Computed values

1. Ba4Zn5Ge29 in F-43m: DFT-r2SCAN maximum local magnetic moment 0.19 μB, spontaneous magnetization 0.02 T, spin polarization ratio at the Fermi energy (absolute value) 26 %
2. YbPaO3 in Pnma: DFT-r2SCAN (remark: the magnetic order is undecided) maximum local magnetic moment 0.76 μB, spontaneous magnetization 0.15 T, energy advantage of parallel spin alignment over the best alternative arrangement 0.0 meV per magnetic atom
3. VPd5 in I41/amd: DFT-r2SCAN maximum local magnetic moment 1.56 μB, spontaneous magnetization 0.00 T, spin polarization ratio at the Fermi energy (absolute value) 0.00 %, energy advantage of parallel spin alignment over the best alternative arrangement -19 meV per magnetic atom
4. Co3Pd in P63/mmc: DFT-r2SCAN maximum local magnetic moment 2.05 μB, spontaneous magnetization 1.46 T, spin polarization ratio at the Fermi energy (absolute value) 38 %, energy advantage of parallel spin alignment over the best alternative arrangement 95 meV per magnetic atom
5. Sr3MgIrO6 in R-3c: DFT-r2SCAN (remark: the magnetic order is undecided) maximum local magnetic moment 0.47 μB, spontaneous magnetization 0.08 T, energy advantage of parallel spin alignment over the best alternative arrangement 1.5 meV per magnetic atom
6. BiCrO3 in Pnma: r2SCAN+U maximum local magnetic moment 2.41 μB, spontaneous magnetization 0.00 T, energy advantage of parallel spin alignment over the best alternative arrangement -30 meV per magnetic atom; vs experimental value: BiCrO3 (C2/c): saturation moment per atom = 0.01 μB (in a saturating field, approximate weak net moment of antiferromagnet, below 120 K); BiCrO3 (monoclinic distorted perovskite, C2/c): ordered moment = 2.55 μB (powder, for Cr, neutron diffraction)
7. Mg2Fe3SbO9 in P63/mcm: r2SCAN+U maximum local magnetic moment 3.77 μB, spontaneous magnetization 0.00 T, energy advantage of parallel spin alignment over the best alternative arrangement -240 meV per magnetic atom
8. Cu2GeO5 in Pm: DFT-r2SCAN (remark: the magnetic order is undecided) maximum local magnetic moment 0.60 μB, spontaneous magnetization 0.03 T, spin polarization ratio at the Fermi energy (absolute value) 23 %